First-principles data

When orthorhombic GdBiF₆ (space group Pmc2₁) is calculated with DFT-r2SCAN, the shear modulus is 44 GPa and the Young's modulus is 118 GPa. When monoclinic TlCoMn₃O₈ (space group Cm) is calculated with r²SCAN+rVV10, the largest atomic moment is 2.47 μB, the magnetisation is 0.00 T and the lead of parallel spins over the best other order is -23 meV per magnetic atom. We ran r²SCAN+rVV10 on tetragonal BaCr₂Bi₂ (space group I4/mmm) and found that its density is 7.69 g/cm³, its energy above competing phases is 182 meV/atom, its cohesive energy is 3.27 eV/atom and its states at Fermi level is 0.51 per eV per atom. In experiments on Sr2CoSi2O7 (P-421m), the saturation moment per atom is 0.2917 μB (single crystal, in a saturating field, 2 K, high-field magnetization up to 32 T). We ran r²SCAN+U on monoclinic Sr₂CoSi₂O₇ (space group C2/c) and found that its net moment is 0.0 μB/atom. We ran DFT-HSE06 on cubic CsPdF₃ (space group Pm-3m) and found that its computed band gap is 3.6 eV. When monoclinic Na₅Mg₃Mn₂Se₁₀ (space group C2/m) is calculated with DFT-r2SCAN, the density is 4.13 g/cm³, the energy above competing phases is 30 meV/atom, the cohesive energy is 3.23 eV/atom and the states at Fermi level is 0.29 per eV per atom. We ran DFT-r2SCAN on CsCr2NS2 (space group Pmm2) and found that its volume is 19 Å³/atom. When rhombohedral CaNiCo₃O₈ (space group R-3m) is calculated with r²SCAN+U, the density is 4.31 g/cm³ and the energy above competing phases is 62 meV/atom. We ran DFT-r2SCAN on Mg2P2O7·2H2O (space group C2) and found that its energy of formation is -2.1 eV/atom. Measurements on Cu3Sn (phase not stated) find a density of 8.9 g/cm³ (298 K). When hexagonal Cu₃Sn (space group P6₃/mmc) is calculated with DFT-r2SCAN, the density is 9.14 g/cm³, the energy above competing phases is 26 meV/atom, the cohesive energy is 3.71 eV/atom and the states at Fermi level is 0.25 per eV per atom. We ran r²SCAN+rVV10 on trigonal Ba₂CaI₃Br₃ (space group P3) and found that its energy of formation is -2.2 eV/atom. When orthorhombic La₃Al₂Ge₂ (space group Immm) is calculated with DFT-PBE, the energy of formation is -0.7 eV/atom. When triclinic Mg₂Mn₃CrO₈ (space group P-1) is calculated with DFT-r2SCAN, the density is 4.40 g/cm³ and the cohesive energy is 5.22 eV/atom. We ran r²SCAN+D4 on monoclinic NO₃Br (space group P2₁) and found that its density is 2.85 g/cm³ and its energy above competing phases is 56 meV/atom. When tetragonal In₄PbBi₅ (space group I-4) is calculated with DFT-r2SCAN, the computed band gap is 0.0 eV. In the lab, BiMnO3 (C2/c) shows a saturation moment per atom of 0.72 μB (monoclinic distorted perovskite, ceramic, 5 K, magnetometry). In the lab, BiMnO3 (monoclinic perovskite, C2) shows an ordered moment of 3.2 μB (for Mn, 20 K, neutron powder diffraction). We ran r²SCAN+rVV10 on monoclinic BiMnO₃ (space group C2/c) and found that its largest atomic moment is 3.78 μB, its magnetisation is 0.78 T, its size of the spin polarisation at Fermi level is 100 % and its lead of parallel spins over the best other order is 52 meV per magnetic atom. We ran DFT-PBE on tetragonal Rb₈EuTe₅ (space group I-4) and found that its energy of formation is -1.0 eV/atom. When VP2O7 (space group P21/m) is calculated with DFT-PBE, the largest atomic moment is 0.78 μB, the magnetisation is 0.11 T and the lead of parallel spins over the best other order is 1 meV per magnetic atom. We ran DFT-HSE06 on Tl2BaI4 (space group Cmmm) and found that its computed band gap is 3.0 eV. When OsSbSe (space group P21/c) is calculated with DFT-r2SCAN, the volume is 20 Å³/atom. When orthorhombic MnNiPd (space group Imm2) is calculated with DFT-PBE, the largest atomic moment is 3.41 μB, the magnetisation is 0.00 T, the size of the spin polarisation at Fermi level is 0.0 % and the lead of parallel spins over the best other order is -203 meV per magnetic atom. When trigonal Na₂TcI₆ (space group P-31m) is calculated with r²SCAN+rVV10, the net moment is 0.0 μB/atom. We ran DFT-r2SCAN on rhombohedral U₄BN₃ (space group R-3m) and found that its density is 13.72 g/cm³, its energy above competing phases is 227 meV/atom, its cohesive energy is 6.32 eV/atom and its states at Fermi level is 0.98 per eV per atom. When tetragonal ThCo₁₁ (space group I4₁/amd) is calculated with DFT-r2SCAN, the volume is 13 Å³/atom. We ran r²SCAN+U+rVV10 on orthorhombic Rb₂V₂HCl₅ (space group Amm2) and found that its energy of formation is -1.6 eV/atom. We ran r²SCAN+U on tetragonal VSiO(PO₄)₂ (space group P4/ncc) and found that its energy of formation is -2.6 eV/atom. When hexagonal Sm₅MgBi₃ (space group P6₃/mcm) is calculated with DFT-r2SCAN, the volume is 29 Å³/atom. When trigonal ReOs₂B (space group P3m1) (NM calculation) is calculated with DFT-r2SCAN, the bulk modulus is 394 GPa. When monoclinic Zr₂O(PO₄)₂ (space group C2/m) (temperature: 1200) is calculated with PET-MAD, the mean linear thermal expansion from 300 K to 1200 K in dynamics under a universal potential is 2.9 10⁻⁶/K and the largest less least expansion among the cell's axes, from 300 K to 1200 K, in dynamics under a universal potential is 15.4 10⁻⁶/K. When trigonal PaPtSi (space group P3m1) is calculated with DFT-r2SCAN, the net moment is 0.0 μB/atom. When cubic TaV₆Ir (space group Pm-3) is calculated with DFT-r2SCAN, the bulk modulus is 220 GPa. Measurements on Si3N4 (amorphous) find a band gap of 5.0 eV (298 K). We ran DFT-HSE06 on β-Si₃N₄ (space group P6₃/m) and found that its computed band gap is 5.8 eV.